| Formula | Symmetry | Case | experiment | Functional | Result |
|---|---|---|---|---|---|
| CsNa2As | Pmmn | - | - | HSE06 | calculated smallest direct gap 0.789 eV |
| V2PdAsS4 | P312 | - | - | r2SCAN | volume 16.4 Å³/atom |
| monoclinic Y2O3 | C2/m | at 5 GPa | Y2O3 (C2/m): a = 13.892, b = 3.494, c = 8.614 Å (synchrotron powder XRD, on the paper's own axes); Y2O3 (monoclinic, C2/m) at ambient pressure: density 5.41 g/cm³ (theoretical (X-ray) density) | r2SCAN | lattice constant a 13.73 Å; lattice constant b 3.466 Å; lattice constant c 8.532 Å; density 5.622 g/cm³; mean distance to the nearest neighbour 2.216 Å; shortest distance from O to its first shell of neighbours 2.159 Å |
| silver aluminum sulfide (AgAlS2) | Pna21 | +1.5% uniaxial strain along [001] | AgAlS2 (I-42d): band gap 3.19 eV (the energy of the direct band-edge exciton, at 300 K, by thermoreflectance spectroscopy, on a single crystal) | AM05 | calculated smallest direct gap 2.046 eV |
| lead sulfide (PbS) | Cmcm | at 2 GPa | PbS (rock salt, Fm-3m) at ambient pressure: refractive index 4.1 (300 K) | HSE06 | onset of strong absorption (10 per μm) 2.211 eV; reflectance at 589 nm 40.53 %; refractive index at 589 nm 4.480; refractive index at 193 nm 1.243; extinction coefficient at 193 nm 2.165 |
| Ti-W compound TiW | I41/amd | - | - | r2SCAN+rVV10 | density of states within about 0.4 eV of the Fermi level 1.338 states/eV per atom |
| Sr2CN2H2 | P-3m1 | - | - | RPA@r2SCAN | energy of formation -0.76 eV/atom |
| C4N5Se3 | P-1 | - | - | LDA | calculated band gap 0.00 eV |